| Formula | Space group | System | Functional | Remark | Calculated smallest direct gap [eV] | expt. |
|---|---|---|---|---|---|---|
| WSSe | - | sheet | HSEsol | - | 2.398 | - |
| GaTe | - | sheet | RPBE | - | 1.906 | - |
| Al2Ga3InP6 | P-4m2 | - | DFT-LDA | - | 1.319 | - |
| ordered Mg0.5Zn0.5O | P3m1 | - | DFT (PBEsol) | - | 1.499 | Mg0.5Zn0.5O (alloy, P63mc): band gap 4.5 eV (film) |
| K2PtC2 | P-3m1 | - | GW (G0W0@PBE) | - | 1.623 | - |
| HfSSe | P2/m | (100) plane strained biaxially by +3%, remaining dimensions unchanged | B3LYP | - | 2.071 | - |
| Pb2SbNbO6 | Pmm2 | on the lattice of Pb2SbVO6 | DFT (PBEsol) | doubtful: a control may not isolate what it is meant to, or may not be quite as described | 1.148 | - |
| MgCd2ZnO4 | Amm2 | -3.6% biaxial strain in the (001) plane | HSE06+D3(BJ) | - | 1.857 | - |
| Sn5PbBa4O15 | P4/mmm | +6.75% [100]/[001] shear strain | r2SCAN meta-GGA | - | 1.990 | - |
| HfSnS2Se2 | - | sheet, +3% uniaxial strain in its plane, at right angles to a shortest lattice vector, other dimensions held | HSE06 hybrid DFT | - | 1.058 | - |
| HgCd3STe3 | Pmm2 | keeping the Zn3HgSTe3 lattice | B3LYP | - | 1.509 | - |
| rock-salt NaF | Fm-3m | -1% biaxial strain in the (001) plane | DFT (PBE) | - | 6.096 | unstrained NaF (Fm-3m): band gap 11.5 eV (approximate) |
| SnMgN2 | R3m | - | HSE06 hybrid DFT | - | 0.586 | SnMgN2 (alloy, Fm-3m): band gap 2.3 eV |
| orthorhombic tridymite (SiO2) | C2221 | +2.4% uniaxial strain along [100] | HSE06@PBE | - | 7.277 | unstrained SiO2 (P42/mnm): optical gap 8.75 eV (single crystal, 290 K, optical absorption threshold) |
| tetragonal rutile SnO2 | - | -1% (110) biaxial strain | HSEsol | - | 2.976 | unstrained SnO2 (tetragonal, P42/mnm): band gap 3.6 eV |
| GaInCl2Br2 | C2/m | -2% (100) biaxial strain | DFT-LDA | - | 1.787 | - |
| SnCd2SiO6 | R3 | keeping the Mg2SnSiO6 lattice | AM05 | - | 2.763 | - |
| GaAl5N6 | P31m | +2% biaxial strain in the (11-20) plane | HSE06@PBE | - | 4.652 | - |
| ordered In0.75Al0.25N | Pm | under uniaxial strain of -0.75% in the [010] direction | HSE06@PBE | - | 1.219 | - |
| MoSeS | P-3m1 | - | HSE06@PBE | - | 1.181 | - |
| YAl3N4 | Pm-3m | on the lattice of ScAl3N4 | GW (G0W0@PBE) | - | 2.717 | - |
| AlGa2P3 | P3m1 | +2% strain along [0001], no Poisson relaxation | DFT-LDA | - | 1.739 | - |
| SnSi2O6 | C222 | keeping the GeSi2O6 lattice | DFT (PBEsol) | - | 3.325 | - |
| ZrHfGe2O8 | I-4 | (001) plane strained biaxially by -4.5%, remaining dimensions unchanged | HSE06@PBE | - | 6.855 | - |
| Zr2SrBaO6 | Amm2 | - | HSE06@PBE | - | 5.492 | - |
| MgNa2GeO4 | C2/m | +3% (001) biaxial strain | PBE0@PBE | - | 4.987 | - |
| AlScB2N4 | Pm | under uniaxial strain of -1% in the [001] direction | mBJ | - | 3.433 | - |
| ordered Sc0.625Al0.375N | Pm | - | TPSS | - | 0.548 | - |
| VGaMg2P4 | I-4 | +2% (100) biaxial strain | HSE06 hybrid DFT | - | 1.172 | - |
| InGaCu2O4 | P-3m1 | - | HSE06 hybrid DFT | - | 3.011 | - |
| ZrSiC2 | P63mc | +2.4% (0001) biaxial strain | HSEsol | - | 1.677 | - |
| β-Sn3N4 | - | - | LAK | - | 0.831 | Sn3N4 (γ, spinel, Fd-3m): band gap 1.55 eV |